## CuPSe3 [R-3]
r2SCAN results
remark: the magnetic order is undecided
largest atomic moment: 0.27 μB
magnetisation: 0.00 T
size of the spin polarisation at Fermi level: 0.0 %
lead of parallel spins over the best other order: 0.0 meV per magnetic atom

## tolbachite (cupric chloride)
r2SCAN+rVV10 results
largest atomic moment: 0.57 μB
magnetisation: 0.00 T
lead of parallel spins over the best other order: -11 meV per magnetic atom
observed: ordered moment = 0.5 μB (for Cu, at 2 K, by neutron diffraction, on a powder)

## ScCoH3 [Pm-3m]
r2SCAN results
largest atomic moment: 0.64 μB
magnetisation: 0.00 T
size of the spin polarisation at Fermi level: 0.0 %
lead of parallel spins over the best other order: -25 meV per magnetic atom

## LiFeAl2 [P4/mmm]
r2SCAN results
largest atomic moment: 1.70 μB
magnetisation: 0.00 T
size of the spin polarisation at Fermi level: 0.0 %
lead of parallel spins over the best other order: -101 meV per magnetic atom

## LiNiH [P4/mmm]
r2SCAN results
remark: the magnetic order is undecided
largest atomic moment: 0.10 μB
magnetisation: 0.04 T
size of the spin polarisation at Fermi level: 10 %
lead of parallel spins over the best other order: -1.4 meV per magnetic atom

## Ni7Ga5 [Immm]
r2SCAN results
remark: the magnetic order is undecided
largest atomic moment: 0.10 μB
magnetisation: 0.05 T
size of the spin polarisation at Fermi level: 1 %
lead of parallel spins over the best other order: 1 meV per magnetic atom

## CoCuBe2 [Fm-3m]
r2SCAN results
largest atomic moment: 1.15 μB
magnetisation: 0.00 T
size of the spin polarisation at Fermi level: 0.0 %
lead of parallel spins over the best other order: -84.6 meV per magnetic atom

## CoPtCu2Au7O2 [P3m1]
r2SCAN+rVV10 results
remark: the magnetic order is undecided
largest atomic moment: 0.06 μB
magnetisation: 0.00 T
size of the spin polarisation at Fermi level: 0.0 %
lead of parallel spins over the best other order: -1 meV per magnetic atom